Rb3HfSbS2 in Cm by DFT (PBE) → atomic volume 36 Å^3/atom
K4Nb3SbO12 in R3m by r2SCAN meta-GGA → atomic volume 13 Å^3/atom
diboron trioxide in R3 by r2SCAN meta-GGA → atomic volume 13 Å^3/atom; vs measured: B2O3 (P3121): volume 9.05 Å³/atom (diffraction)
AlWSbO6 in P3 by r2SCAN meta-GGA → atomic volume 13 Å^3/atom
Ti2O3(OH)2·2H2O in Cm by r²SCAN+rVV10 → atomic volume 9 Å^3/atom
CaCuSn in P63/mmc by r2SCAN meta-GGA → atomic volume 23 Å^3/atom
SrMg2Bi2 in P-3m1 by r2SCAN meta-GGA → atomic volume 32 Å^3/atom
half-Heusler ScPdBi in F-43m by r²SCAN+rVV10 → atomic volume 22 Å^3/atom
TlSeCl in P1 by r²SCAN+rVV10 → atomic volume 29 Å^3/atom
Cs2RbCoCl6 in Fm-3m by r²SCAN+rVV10 → atomic volume 30 Å^3/atom
Mg2SnS4 in I4/mmm by r2SCAN meta-GGA → atomic volume 20 Å^3/atom
perovskite potassium trifluoromagnesate in Pm-3m by r²SCAN+rVV10 → atomic volume 12 Å^3/atom; vs measured: volume 12.67 Å³/atom (diffraction)
NbHS2 in R3m by rev-vdW-DF2 → atomic volume 15 Å^3/atom
B2P2O7F2 in C2 by r2SCAN meta-GGA → atomic volume 11 Å^3/atom
LaAlSn in Cmcm by r2SCAN meta-GGA → atomic volume 27 Å^3/atom
KInS2 in I-42d by r2SCAN meta-GGA → atomic volume 29 Å^3/atom; vs measured: KInS2 (C2/c): volume 27.91 Å³/atom (diffraction)